According to DFT-PBEsol, rock-salt TaC in Fm-3m has a V/N of 10.9 Å³ per atom. When it is measured, the volume is 11.04 Å³/atom (diffraction). According to r²SCAN+D3(BJ), Te substituting for Se in HfSSe in P-6m2 (1/8 substitution) (remark: doubtful: the average over energy may be far from the value at the Fermi level itself, and can even change the other way) has a density of states N(E) averaged over approximately E<sub>F</sub> ± 0.4 eV of 0.161 states/eV per atom. According to PET-OMAD-S (machine-learned potential), PtAu in P4/mmm has an alloy formation energy referenced to the Fm-3m phases of platinum and gold of 73.07 meV atom⁻¹. At the PET-OMat-S+D3(BJ) (machine-learned potential) level, NbP (niobium phosphide) in I4<sub>1</sub>md shows a V/N of 15.6 Å³ per atom. At the r²SCAN+rVV10 level, a neutral Zr-site vacancy in HfSe<sub>6</sub>Zr<sub>2</sub> in P-3m1 (36 atoms per supercell) (remark: doubtful: the moment doesn't fit the electron count, so bands are partly filled on this k-mesh) shows a calculated energy separation between the highest filled and lowest empty states of 0.000 eV. At the DFT (LDA) level, the (110) surface of ZrSiO4 in I41/amd (4.6 Å film) shows an EA of 4.06 eV. At the PET-OMat-S (machine-learned potential) level, a neutral Se-site vacancy in Cd<sub>3</sub>S<sub>2</sub>Se in P31m (36-atom cell, μ<sub>i</sub> = μ<sub>i</sub>(pure element)) shows a formation enthalpy of 2.64 eV. At the PBE+D3(BJ) level, a neutral native I interstitial in GeI<sub>2</sub>Y<sub>2</sub> in R-3m (35 atoms per supercell) shows a greatest distance moved by any host atom of 2.478 Å.